First-principles data

Experimentally, unstrained YCo3 (R-3m) has an ordered moment of 0.8 μB (single crystal, for Co, polarised neutron diffraction). DFT-PBEsol gives rhombohedral YCo3 (space group R-3m, No. 166) (uniaxial strain ∥ [0001]: +2.4%) a density of states within about 0.4 eV of the Fermi level of 1.322 states/eV per atom, a spin polarisation near the Fermi level of -55.68 %, a largest spin moment on one atom of 1.424 μB, an energy relative to the unstrained cell of 3.945 meV/atom and a uniaxial stress, positive in tension of 3.963 GPa. DFT-PBEsol predicts that monoclinic Hf4ZrTiN4O6 (space group Cm, No. 8) (external pressure of 4 GPa) has a median energy of the optical transitions of 6.586 eV.